Simulation summary

| compound | space group | system | theory | remark | result | observed |
|---|---|---|---|---|---|---|
| Ru₃Cr₃P₂ | Pm, monoclinic | - | PBE | - | N(E) within ~0.2 eV of E_F 0.871 states/eV per atom | - |
| B2 RuTa | Pm-3m, cubic | - | TPSS | - | N(E) within ~0.2 eV of E_F 1.506 states/eV per atom; average electron speed at the Fermi level 3.449 10⁵ m/s | - |
| GaCu₃N | Pm-3m, cubic | at 2.5 GPa | r²SCAN+SOC | - | N(E) within ~0.2 eV of E_F 0.359 states/eV per atom | - |
| NbFeS₄ | P-6m2, hexagonal | ε_biax = +4.5% in the (0001) plane | rev-vdW-DF2 | - | N(E) within ~0.2 eV of E_F 0.805 states/eV per atom; spin polarization P close to the Fermi level -23.77 %; maximum atom-resolved spin moment 1.710 μB; energy difference ΔE with respect to the unstrained lattice 38.19 meV per atom; average in-plane stress (σ_xx + σ_yy)/2 (tensile > 0) 7.199 GPa | - |
| MoWO₅ | Amm2, orthorhombic | - | r2SCAN | - | N(E) within ~0.2 eV of E_F 0.287 states/eV per atom | - |
| SnCuAg | I4/mmm, tetragonal | uniaxial [110] strain of +2% | r2SCAN | - | N(E) within ~0.2 eV of E_F 0.315 states/eV per atom; energy difference ΔE with respect to the unstrained lattice 1.709 meV per atom; uniaxial stress σ (positive in tension) 1.117 GPa | - |
| PtPdSi₂ | Pmc2₁, orthorhombic | in the PdNiSi₂ lattice | PW91 | - | N(E) within ~0.2 eV of E_F 0.230 states/eV per atom | - |
| Ti₄CN₃ | Pm-3m, cubic | - | PBE | - | N(E) within ~0.2 eV of E_F 0.368 states/eV per atom; modulus of rigidity (Hill average) 204.2 GPa; E_Hill 489.9 GPa; elastic modulus C11 592.1 GPa; elastic modulus C12 111.4 GPa; elastic modulus C44 183.1 GPa | - |
| Pb₃Si₂C | I-4m2, tetragonal | - | PBE | - | N(E) within ~0.2 eV of E_F 0.200 states/eV per atom; modulus of rigidity (Hill average) 27.25 GPa; E_Hill 69.12 GPa; elastic modulus C11 86.57 GPa; elastic modulus C12 26.91 GPa; elastic modulus C13 36.18 GPa | - |
| AlTi | P4/nmm, tetragonal | uniaxial [110] strain of +2% | RPBE | - | N(E) within ~0.2 eV of E_F 0.991 states/eV per atom; uniaxial stress σ (positive in tension) 1.430 GPa | - |
| NiPt | R-3m, rhombohedral | - | PW91 | - | N(E) within ~0.2 eV of E_F 1.442 states/eV per atom; average electron speed at the Fermi level 3.375 10⁵ m/s; spin polarization P close to the Fermi level -66.73 %; maximum atom-resolved spin moment 0.766 μB | Ni0.5Pt0.5 (alloy, Fm-3m): ordered moment = 0.28 μB (for Ni, magnetic diffuse neutron scattering) |
| Ni₃PtGe₄ | P4/mmm, tetragonal | at 5 GPa | PBEsol | - | N(E) within ~0.2 eV of E_F 0.503 states/eV per atom | - |
| ordered Zr₀.₅Ti₀.₅N | P4/mmm, tetragonal | - | PBE | - | N(E) within ~0.2 eV of E_F 0.422 states/eV per atom; average electron speed at the Fermi level 7.255 10⁵ m/s | - |
| ZnTiRh2 | Fm-3m | - | r2SCAN | doubtful | N(E) within ~0.2 eV of E_F 0.134 states/eV per atom | - |
| VWC2 | Pmm2 | -4.5% biaxial strain in the (001) plane | optB88-vdW | - | N(E) within ~0.2 eV of E_F 0.625 states/eV per atom; average electron speed at the Fermi level 3.284 10⁵ m/s; energy difference ΔE with respect to the unstrained lattice 98.20 meV per atom; average in-plane stress (σ_xx + σ_yy)/2 (tensile > 0) -38.33 GPa | - |
| Zr₂MgN₃Cl | P4/mmm, tetragonal | - | optB86b-vdW | doubtful | N(E) within ~0.2 eV of E_F 0.125 states/eV per atom | - |
| Ta₃Hf₄ | Imm2, orthorhombic | - | LDA | - | N(E) within ~0.2 eV of E_F 1.292 states/eV per atom | - |
| Sn₄IrLa₂ | Amm2, orthorhombic | ε_biax = +1% in the (010) plane | PBEsol | - | N(E) within ~0.2 eV of E_F 0.555 states/eV per atom; energy difference ΔE with respect to the unstrained lattice 1.688 meV per atom; average in-plane stress (σ_xx + σ_yy)/2 (tensile > 0) 1.195 GPa | - |
| Ni₂YSi₂ | I4/mmm, tetragonal | at 8 GPa | r2SCAN | - | N(E) within ~0.2 eV of E_F 0.561 states/eV per atom | - |
| ZrRuN₂ | P-6m2, hexagonal | - | WC | - | N(E) within ~0.2 eV of E_F 0.680 states/eV per atom; average electron speed at the Fermi level 2.791 10⁵ m/s | - |
| WTaS₄ | - | 2D sheet, in-plane ε_xx = ε_yy = +3% | PBE | - | N(E) within ~0.2 eV of E_F 0.366 states/eV per atom | - |
| Pt2Pd3RuSi3 | Pm | -2.25% uniaxial strain along [100], other dimensions held | r2SCAN | - | N(E) within ~0.2 eV of E_F 0.376 states/eV per atom; uniaxial stress σ (positive in tension) -6.760 GPa | - |
| TiLaO₂S | P4/mmm, tetragonal | at 4 GPa | r2SCAN | - | N(E) within ~0.2 eV of E_F 0.359 states/eV per atom | - |
| MoHfN₂ | P-6m2, hexagonal | uniaxial [1-100] strain of -0.8% | LDA | - | N(E) within ~0.2 eV of E_F 0.422 states/eV per atom | - |
| TlCu₂Se₂ | I4/mmm, tetragonal | - | LDA | - | N(E) within ~0.2 eV of E_F 0.431 states/eV per atom | - |
| ordered Zr₀.₅Hf₀.₅N | P-6m2, hexagonal | - | PBEsol | - | N(E) within ~0.2 eV of E_F 0.268 states/eV per atom | - |
| K2CuGaH6 | Fm-3m | at 3 GPa | r2SCAN | - | N(E) within ~0.2 eV of E_F 0.100 states/eV per atom | - |
| GaLiTe₂ | R-3m, rhombohedral | - | PBEsol | - | N(E) within ~0.2 eV of E_F 0.374 states/eV per atom; average electron speed at the Fermi level 4.703 10⁵ m/s | - |
| gamma-Nb₄N₃ | - | ε_biax = +2% in the (001) plane | AM05 | - | N(E) within ~0.2 eV of E_F 0.417 states/eV per atom | - |
| BiHgCa | F-43m, cubic | - | PBE+D3 | - | N(E) within ~0.2 eV of E_F 0.684 states/eV per atom; average electron speed at the Fermi level 4.776 10⁵ m/s | - |
| Sn | Ia-3, cubic | - | PBE+D3(BJ) | - | N(E) within ~0.2 eV of E_F 0.270 states/eV per atom | - |
| ordered Hf₀.₈Zr₀.₂C | R-3m, rhombohedral | ε_biax = +1% in the (0001) plane | PBE | - | N(E) within ~0.2 eV of E_F 0.143 states/eV per atom; energy difference ΔE with respect to the unstrained lattice 4.032 meV per atom; average in-plane stress (σ_xx + σ_yy)/2 (tensile > 0) 5.032 GPa | - |